Simulation summary

cubic perovskite barium stannate | PBE | static dielectric constant: 24.6 [lab value: static permittivity 17 (perovskite)]
orthorhombic Cu3Bi6S10I (Pnma, No. 62) | r2SCAN+D4 | lattice constant a: 17.481 Å | lattice constant b: 3.982 Å | lattice constant c: 27.293 Å [lab value: a = 17.476, b = 4.008, c = 27.391 Å (296 K, diffraction, on the paper's own axes)]
monoclinic ZnNa2Ge2S6 (Cc, No. 9) | r2SCAN+D4 | volume: 22.8 Å³ per atom [lab value: volume 22.68 Å³/atom (293 K, diffraction)]
B2 YIr (Pm-3m) | LDA | lattice constant a: 3.358 Å [lab value: a = 3.4 Å]
α-tin monoselenide | RPBE | lattice constant a: 12.352 Å | lattice constant b: 4.223 Å | lattice constant c: 4.802 Å [lab value: a = 11.518, b = 4.162, c = 4.444 Å (orthorhombic Pnma layered, 295 K, Pnma setting, X-ray diffraction, on the paper's own axes)]
cubic IrHo (Pm-3m, No. 221) | vdW-DF2 | lattice constant a: 3.500 Å [lab value: a = 3.383 Å (CsCl type)]
2H-tin disulfide | LDA | elastic constant C33: 29.5 GPa | elastic constant C44: 11.6 GPa | elastic constant C66: 48.4 GPa [lab value: C33 39 GPa (2H (also labelled 1T), trigonal berndtite, single crystal, 295 K, rho*v_L^2 from time-domain Brillouin scattering velocity)]
RbAuI3 (C2/m) | r2SCAN+rVV10 | volume: 39.7 Å³ per atom [lab value: volume 40.85 Å³/atom (295 K, diffraction)]
wurtzite gallium nitride (P63mc, No. 186) | r2SCANh (remark: the highest of several in any direction) | LO phonon at Γ: 756 cm⁻¹ [lab value: zone-centre LO phonon 734 cm⁻¹ (A1, Raman)]
K2B4O7 (P-1) | PBE | lattice constant a: 6.560 Å | lattice constant b: 9.812 Å | lattice constant c: 10.537 Å | cell angle α: 89.19 degrees | cell angle β: 77.41 degrees | cell angle γ: 79.00 degrees
cubic CoSb3 (cobalt triantimonide) (Im-3, No. 204) | r2SCAN | longitudinal speed of sound: 4.87 km/s | transverse speed of sound: 2.95 km/s | Debye temperature: 339 K [lab value: longitudinal speed of sound 4623 m/s, transverse speed of sound 2.83 km/s (skutterudite, 298 K, 99% dense), Debye temperature 307 K (skutterudite, 298 K, from elastic constants, 99.5% dense)]
orthorhombic indium vanadate | BEEF-vdW | theoretical band gap: 2.94 eV
Ce2O3 (P-3m1) | SCAN | volume: 15.6 Å³ per atom [lab value: Ce2O3 (P321): volume 15.80 Å³/atom (diffraction)]
orthorhombic lanthanum ferrite | HSEsol | formation energy: -2.81 eV per atom [lab value: formation enthalpy -1351 kJ/mol (compiled experimental thermochemistry)]
scandium aluminate perovskite | HSEsol | bulk modulus: 239 GPa [lab value: bulk modulus 232 GPa (orthorhombic perovskite, 298 K)]
orthorhombic NaMgF3 (sodium magnesium fluoride) (Pnma, No. 62) | r2SCAN+D4 | formation energy: -3.54 eV per atom [lab value: formation enthalpy -1716 kJ/mol (298 K)]
L21 TiRu2Si | r2SCAN0 | theoretical band gap: 1.49 eV [lab value: band gap 0.24 eV (polycrystal)]
yellow-phase cesium lead triiodide | vdW-DF-cx | volume: 43.8 Å³ per atom [lab value: volume 47.46 Å³/atom (295 K, diffraction)]
Mg3Al2Si3O12 (Ia-3d) | BEEF-vdW | isotropic shear modulus: 89.1 GPa | isotropic Young's modulus: 225 GPa | isotropic Poisson's ratio: 0.265 | elastic constant C11: 277 GPa | elastic constant C12: 102 GPa | elastic constant C13: 102 GPa [lab value: shear modulus 90 GPa (garnet), Poisson's ratio 0.274 (295 K, Voigt-Reuss-Hill average of measured elastic constants), C11 296.2 GPa (garnet, Brillouin scattering), C12 111.1 GPa (single crystal, Brillouin spectroscopy)]
delta-MoN (P63mc) | PBE | net magnetic moment: 0.00 μB per atom
forsterite (Mg2SiO4) (Pnma) | B3LYP | lattice constant a: 10.273 Å | lattice constant b: 6.010 Å | lattice constant c: 4.774 Å [lab value: a = 10.201, b = 5.984, c = 4.755 Å (diffraction, on the paper's own axes)]
monoclinic Ta2K3AsS11 (Cc, No. 9) | r2SCAN+rVV10 | lattice constant a: 14.313 Å | lattice constant b: 12.402 Å | lattice constant c: 9.487 Å | cell angle β: 100.33 degrees
CaF2-type cobalt disilicide | PBEsol | volume: 12.5 Å³ per atom [lab value: volume 12.87 Å³/atom (diffraction)]
tetragonal thallium indium ditelluride (I4/mcm, No. 140) | AM05 | volume: 32.3 Å³ per atom [lab value: volume 32.38 Å³/atom (diffraction)]